DFT results

| Crystal | Space group | System | Method | Result | experimental value |
|---|---|---|---|---|---|
| BaPbZr2O6 | Amm2 | -3% biaxial strain in the (100) plane | GLLB-SC | hole mass (harmonic mean over directions) 1.129 m_e | - |
| BaK2S2 | P-3m1 | +0.5% uniaxial strain along [11-20] | PBEsol | volume 32 Å³ per atom | - |
| ordered W0.5Mo0.5C | #194 | +1.5% (0001) biaxial strain | PBEsol | lattice constant a 2.940 Å; lattice constant c 11.27 Å; density 11.96 g/cm³; mean distance to the nearest neighbour 2.199 Å; shortest distance from W to its first shell of neighbours 2.218 Å; longest distance from W to its first shell of neighbours 2.218 Å | unstrained W0.5Mo0.5C (hexagonal P6_3/mmc, P63/mmc): a = 2.907, c = 11.372 Å (ceramic, X-ray diffraction) |
| Mo3AlC2 | #194 | -2.4% (0001) biaxial strain | AM05 | density of states within about 0.4 eV of the Fermi level 0.773 states/eV per atom | - |
| SnNbGe2 | #115 | - | MACE-MPA-0 (machine-learned potential) | bulk modulus 58 GPa | - |
| FeMn7C2 | P4/mmm | - | MACE-MPA-0 (machine-learned potential) | formation energy 0.0 eV per atom | - |
| BiNbO4 | #65 | - | SevenNet-l3i5 (machine-learned potential) | volume 15 Å³ per atom | BiNbO4 (P-1): volume = 13.55 Å³/atom (diffraction) |
| BiSc2F9 | Cmmm | - | PW91 | volume 19 Å³ per atom | - |
| WSO6 | P4/mmm | - | PBEsol | formation energy -1.0 eV per atom | - |
| BaCaHf2O6 | #121 | constrained to the SrCaHf2O6 lattice | r2SCAN+rVV10 | mean electron effective mass 1.10 electron masses | - |
| alpha-FeF3 | - | - | r2SCANh | calculated smallest direct gap 4.435 eV; largest spin moment on one atom 4.304 μB | ordered moment = 4.45 μB (rhombohedral, for Fe, neutron diffraction) |
| YLuScAlO6 | #146 | constrained to the LuInScAlO6 lattice | r²SCAN | mean electron effective mass 2.05 electron masses | - |
| SrAl2TiO6 | R32 | - | PBEsol | calculated smallest direct gap 1.968 eV | - |
| Sr4In2PN | #38 | - | PET-OMAD-S (machine-learned potential) | volume 29 Å³ per atom | - |
| Mo2Sn2S5Se3 | Cm | - | rev-vdW-DF2 | density 5.098 g/cm³; mean distance to the nearest neighbour 2.474 Å; lattice constant a 24.02 Å; lattice constant b 3.482 Å; lattice constant c 6.666 Å; β of the conventional cell 105.0 ° | - |
| MoVN2 | #25 | - | SCAN | formation energy -0.9 eV per atom | - |